AlInAsSb (Pmm2), -1.2% biaxial strain parallel to (100)
functional: HSE06 hybrid DFT
computed smallest direct gap: 0.998 eV

P-AlTi3C
functional: HSE06 hybrid DFT
ΔH_f: -0.69 eV/atom

PtV5 (C2/m)
functional: PET-MAD-S 1.6 (machine-learned potential)
remark: without LO-TO splitting
ω_max(Γ): 350 cm^-1

VS (Pnma)
functional: DFT (PBEsol)
electron-phonon mass enhancement parameter λ: 0.719
electron MFP at 300 K: 1.825 nm

In4GaAs3Sb2 (R3m)
functional: DFT (PBEsol)
remark: without LO-TO splitting
ω_max(Γ): 241 cm^-1

Ga2Al3P3As2 (R3m), +0.5% biaxial strain in the (0001) plane
functional: MACE-MPA-0 (machine-learned potential)
mean atomic volume: 22.0 A^3/atom

In2GeSTe2 (P3m1)
functional: DFT-LDA
remark: doubtful: it relaxed to a cell whose proportions differ from the given one's by over 8%
average DOS within approximately ±0.2 eV of the Fermi level: 0.459 states/eV per atom

Sc2MoAl3 (R-3m)
functional: PET-OMAD-S (machine-learned potential)
mean atomic volume: 17.8 A^3/atom

ZrZnCu2Se4 (I-42m), [001], [100] shear strain component = +3%
functional: HSE06 hybrid DFT
computed E_gap: 1.79 eV

NiSe2 (P-3m1)
functional: PBEsol+DMFT
long-time d-shell moment in the paramagnet (maximum over sites): 0.077 μB
maximum short-time (τ = 0) d-shell moment: 1.081 μB
quasi-particle mass in units of the bare band mass: 1.146

cubic GaN, under 3 GPa
functional: HSE06 hybrid DFT
computed E_gap: 3.11 eV
lab value: GaN (F-43m) at ambient pressure: band gap 3.28 eV

InTlCaBr4 (Cm)
functional: evGW0@r2SCAN
computed E_gap: 4.61 eV

TaCuO3 (R-3c)
functional: DFT (PBEsol)
remark: doubtful
⟨ε_∞⟩: 9.531
zero-frequency electronic refractive index (directional average): 3.087

Ta2Sn (I4/mmm)
functional: DFT-LDA
mean atomic volume: 18.2 A^3/atom

cubic CsCdCl3 (Pm-3m)
functional: HSE06 hybrid DFT
computed smallest direct gap: 3.856 eV
lab value: CsCdCl3 (P63/mmc): optical gap 4.75 eV (optical absorption)

NbTiCN (P4/mmm)
functional: DFT (PBEsol)
average DOS within approximately ±0.2 eV of the Fermi level: 0.374 states/eV per atom
mean Fermi velocity ⟨v_F⟩: 7.269 10⁵ m/s
Voigt–Reuss–Hill shear modulus: 200.1 GPa
VRH Young's modulus: 493.4 GPa
C11: 556.0 GPa
C12: 220.2 GPa
lab value: NbTiCN (alloy, Fm-3m): Young's modulus 460 GPa (sound velocity)

YZnAsO (R-3m), on the lattice of YZnPO
functional: PBEsol+U
computed smallest direct gap: 0.970 eV
lab value: unstrained YZnAsO (P4/nmm): band gap 1.9 eV (optical)

ScHf4N4 (I4/m)
functional: DFT (PBEsol)
average DOS within approximately ±0.2 eV of the Fermi level: 0.332 states/eV per atom
Voigt–Reuss–Hill shear modulus: 141.9 GPa
VRH Young's modulus: 351.3 GPa
C11: 401.4 GPa
C12: 131.2 GPa
C13: 111.0 GPa

Ca2Li2Br5Cl (P1)
functional: HSE06 hybrid DFT
B_0: 21 GPa

Al3InP4 (I-42m)
functional: HSE06 hybrid DFT
computed E_gap: 2.38 eV

YLaRbKTeS3 (Pm)
functional: DFT-LDA
remark: doubtful
electron effective mass: 0.48 m₀

HfCuLiBr6 (R3), [1-100], [0001] shear strain component = +1.5%
functional: HSE06+D3(BJ)
remark: without LO-TO splitting
ω_max(Γ): 264 cm^-1

W2NbC2Si (Cm)
functional: BEEF-vdW
average DOS within approximately ±0.2 eV of the Fermi level: 0.527 states/eV per atom

Pt2Mo-type Ni2Mo
functional: DFT (PBEsol)
lowest zone-center optical phonon frequency (negative if imaginary): 161.4 cm^-1

SnGe3Si6 (Imm2), +3% biaxial (100) strain at constant perpendicular cell length
functional: GFN1-xTB (tight binding)
lowest zone-center optical phonon frequency (negative if imaginary): 47.76 cm^-1

Zn6TiMg2 (P6/mmm)
functional: r2SCAN meta-GGA
average DOS within approximately ±0.2 eV of the Fermi level: 0.501 states/eV per atom

ZnLiCsSe2 (I-4m2)
functional: DFT (PBEsol)
electron effective mass: 0.19 m₀

ScAg2Ge (P4/mmm)
functional: HSE06 hybrid DFT
computed E_gap: 0.00 eV

Ti2LiSb3 (P-4m2), on the lattice of Ti2ZnSb3
functional: r2SCAN meta-GGA
nearest-neighbor distance averaged over all atoms: 2.786 Å
average of the 8 shortest interatomic distances from the Li site: 2.823 Å

Zn3Hg3Cd2Te8 (P3m1)
functional: PET-MAD-S 1.6 (machine-learned potential)
ΔH_f: -0.42 eV/atom

RhAl2Ru3Mo2 (Amm2)
functional: DFT (PBEsol)
ρ(300 K): 39.4 μΩ cm

AlZnCa (P4/nmm)
functional: HSEsol
average DOS within approximately ±0.2 eV of the Fermi level: 0.425 states/eV per atom